Simulation summary

DFT-PBE run on WC-type hafnium monosulfide finished: volume = 17.2 Å³/atom
DFT (LDA) run on zircon thorium germanate finished: volume = 14.0 Å³/atom; vs measured: volume 14.24 Å³/atom (diffraction)
PET-MAD-S 1.6 (machine-learned potential) run on orthorhombic W2MoS8O [Cmmm] finished: volume = 25.9 Å³/atom
PBE+U run on tetragonal BaSrTiSnO6 [I-4] finished: volume = 13.6 Å³/atom
SevenNet-l3i5 (machine-learned potential) run on rhombohedral ordered Lu3Al0.5Ga0.5O6 [R-3] finished: volume = 12.7 Å³/atom
rev-vdW-DF2 run on monoclinic SnPtSSe3 [C2/m] finished: volume = 22.8 Å³/atom
PET-OMat-S (machine-learned potential) run on cubic ordered Al0.75Ga0.25N [P-43m] finished: volume = 10.9 Å³/atom
MACE-MPA-0 (machine-learned potential) run on triclinic ReSb4 [P-1] finished: volume = 26.6 Å³/atom
SevenNet-l3i5 (machine-learned potential) run on NiCuAl3 [P3m1] finished: volume = 14.3 Å³/atom
DFT (LDA) run on monoclinic Mo2ReS5Se [Cm] finished: volume = 17.1 Å³/atom
r2SCAN+rVV10 run on wolframite indium tantalate finished: volume = 12.0 Å³/atom; vs measured: volume 11.98 Å³/atom (diffraction)
PBE+D3(BJ) run on monoclinic ZrSnSe4 [P2/m] finished: volume = 25.0 Å³/atom
DFT-PBEsol run on Al2TaNbO8 [Cm] finished: volume = 11.9 Å³/atom
DFT-r2SCAN run on WO3 [Pm-3m] finished: volume = 13.8 Å³/atom; vs measured: WO3 (P21/c): volume 13.22 Å³/atom (diffraction)
PET-OMAD-S (machine-learned potential) run on orthorhombic lithium indium selenide finished: volume = 25.9 Å³/atom
revPBE run on monoclinic Li3Al2GaO6 [C2/m] finished: volume = 8.8 Å³/atom